Simulation summary

Q: What does r²SCAN+D4 give for In4Ga4SSe7 (P3m1)?
A: The computed lowest direct band-gap energy E_dir is 0.960 eV.

Q: What does Stillinger-Weber (force field) give for ordered ZnS0.25Se0.5Te0.25 (P3m1, #156)?
A: The isotropic shear modulus μ (Hill approximation) is 34.45 GPa, the polycrystalline Young's modulus (Hill) is 91.01 GPa, the second-order elastic constant C11 is 151.0 GPa, the second-order elastic constant C12 is 72.43 GPa, the second-order elastic constant C13 is 52.35 GPa and the second-order elastic constant C33 is 117.3 GPa.

Task: estimate the DFT (PBE) result for NiCuB (Fdd2, #43).
Answer: largest local magnetic moment (spin contribution) 0.000 Bohr magnetons

Task: estimate the revPBE result for In3NPAs (P3m1) (+4.5% biaxial strain in the (0001) plane).
Answer: N(E) within ~0.2 eV of EF 0.086 states/eV per atom

Q: What does r2SCAN meta-GGA give for fcc gold?
A: The second-order elastic constant C44 is 26.56 GPa, the Hill-averaged Poisson ratio is 0.442, the polycrystalline longitudinal elastic wave velocity vl is 3.116 km/s, the transverse wave speed cT in a polycrystalline solid is 1.004 km/s and the Debye temperature ΘD from the average sound velocity is 130.8 K.
As measured, it has a C44 of 41.5 GPa (fcc, single crystal, 298 K), a Poisson's ratio of 0.42, a longitudinal speed of sound of 3.24 km/s (polycrystal, 295 K), a transverse speed of sound of 1.2 km/s (polycrystal, 295 K) and a Debye temperature of 165 K (fcc, 0 K, calorimetric).

Task: estimate the DFT (PBEsol) result for PbSi4Ge5 (R3m, #160).
Answer: volume per atom 23.0 Å³/atom

Q: What does DFT (PBEsol) give for cubic BZO (started as Pm-3m)?
A: The B0 is 163 GPa.

Task: estimate the DFT (PBEsol) result for RuRhCo2 (Cmmm) (+1.6% biaxial strain in the (001) plane).
Answer: a-axis length 5.253 angstrom, lattice constant b 7.209 angstrom, unit cell dimension c 2.551 angstrom, mass density 11.06 g/cm3, average nearest-neighbor distance 2.551 angstrom and d_min(Co–first shell) 2.551 angstrom

Task: estimate the PBE+D3(BJ) result for ordered In0.5Ga0.5P0.5As0.5 (P3m1, #156) (-3% uniaxial strain along [0001]).
Answer: minimum optical phonon frequency ω_min at the Γ point (imaginary modes negative) 45.31 cm^-1

Task: estimate the DFT (PBEsol) result for Ca2RuH6 (Fm-3m).
Answer: volume per atom 10.0 Å³/atom

Task: estimate the DFT (PBE) result for LuMn2BSi (Cmcm, #63).
Answer: volume per atom 13.7 Å³/atom

Task: estimate the PBE+D3(BJ) result for MoVSSe3 (P3m1, #156) (+2% biaxial strain in the (0001) plane).
Answer: magnetization M 0.13 μ_B/atom

Q: What does PBE+D3 give for antimony(III) selenide (C2/m, #12) (remark: doubtful: the gap is so narrow that the bands may be crossed or inverted)?
A: The computed electronic band gap is 0.14 eV.
Measurements on Sb2Se3 (phase not stated) find a band gap of 1.2 eV (direct, approximate).

Task: estimate the DFT (PBE) result for a sheet of GaSe.
Answer: ΔEf -0.59 eV atom⁻¹

Q: What does DFT (PBEsol) give for ordered CaZr0.5Ti0.5O3 (P4/mmm, #123) (remark: without LO-TO splitting)?
A: The ω_max(Γ) is 859 cm^-1.

Q: What does DFT (PBEsol) give for ordered In0.5Ga0.5P (Pmn2_1, #31)?
A: The volume per atom is 22.6 Å³/atom.

Q: What does DFT (PBEsol) give for L12 FeNi3 (Pm-3m, #221)?
A: The N(E) within ~0.2 eV of EF is 0.758 states/eV per atom, the spin polarisation in the vicinity of the Fermi level is -58.88 % and the largest local magnetic moment (spin contribution) is 2.829 Bohr magnetons.
As measured, it has an ordered moment of 2.75 μB (for Fe, neutron diffraction).

Q: What does SevenNet-l3i5 (machine-learned potential) give for aluminium arsenate (P3_221, #154)?
A: The minimum optical phonon frequency ω_min at the Γ point (imaginary modes negative) is 44.84 cm^-1.

Q: What does revPBE give for lithium aluminide (P4/mmm, #123)?
A: The volume per atom is 16.1 Å³/atom.

Task: estimate the DFT (PBEsol) result for WTiAl10 (P312) (-2% uniaxial strain along [0001]) (remark: doubtful).
Answer: N(E) within ~0.4 eV of EF 0.471 states/eV per atom

Q: What does r2SCAN meta-GGA give for YScGa4N6 (Cm, #8) (+1.6% biaxial strain in the (100) plane, other dimensions held)?
A: The computed lowest direct band-gap energy E_dir is 2.986 eV.

Task: estimate the PBE+D3(BJ) result for ordered Hf0.5Ti0.5I4 (P2, #3) (-0.5% uniaxial strain along [010]).
Answer: computed lowest direct band-gap energy E_dir 1.103 eV

Q: What does DFT (PBEsol) give for ordered Si0.5Ge0.5 (P3m1, #156)?
A: The a-axis length is 3.923 angstrom, the unit cell dimension c is 19.18 angstrom, the mass density is 3.926 g/cm3 and the average nearest-neighbor distance is 2.388 angstrom.

Task: estimate the DFT (PBEsol) result for t-hafnium dioxide (-2% biaxial strain in the (001) plane) (remark: doubtful).
Answer: total (electronic + ionic) dielectric constant 37.4
In experiments on unstrained HfO2 (phase not stated), the static permittivity is 25 (bulk value).

Q: What does SevenNet-l3i5 (machine-learned potential) give for ordered Zr0.75Hf0.25O2 (Pmmm, #47)?
A: The volume per atom is 11.3 Å³/atom.

Q: What does PW91 give for 4H-germanium (+2% biaxial strain in the (0001) plane)?
A: The average in-plane stress (tensile positive) is 2.560 GPa.

Q: What does DFT (PBE) give for silicon dioxide (Pna2_1, #33)?
A: The a-axis length is 5.138 angstrom, the lattice constant b is 7.130 angstrom, the unit cell dimension c is 5.097 angstrom, the mass density is 2.138 g/cm3, the average nearest-neighbor distance is 1.625 angstrom and the smallest separation between any silicon atom and another atom is 1.625 angstrom.
Experiment gives SiO2 (amorphous, fused quartz glass) a density of 2.2 g/cm³ (293 K).

Q: What does PET-OMat-S (machine-learned potential) give for ZrNb2MoN4 (Cm, #8)?
A: The isotropic shear modulus μ (Hill approximation) is 155.9 GPa, the polycrystalline Young's modulus (Hill) is 393.6 GPa, the Hill-averaged Poisson ratio is 0.262, the polycrystalline longitudinal elastic wave velocity vl is 7.798 km/s, the transverse wave speed cT in a polycrystalline solid is 4.426 km/s and the Debye temperature ΘD from the average sound velocity is 655.0 K.

Task: estimate the DFT (PBE) result for Pb3Hg2Te5 (C2/m, #12) (-1.2% biaxial strain in the (100) plane).
Answer: N(E) within ~0.2 eV of EF 0.276 states/eV per atom

Q: What does DFT (PBE) give for ScMn6Ge6 (P6/mmm, #191)?
A: The magnetization M is 0.90 μ_B/atom.

Task: estimate the AM05 result for CoNi3Al4 (R3) (remark: doubtful: it includes the strain energy of another functional's geometry).
Answer: ΔEf -0.58 eV atom⁻¹

Q: What does HSE06 hybrid DFT give for a sheet of MoS2 (+0.5% biaxial strain in its plane) (remark: doubtful: the step to a band edge, which was taken from another method's bands, may not hold here)?
A: The computed electronic band gap is 0.00 eV.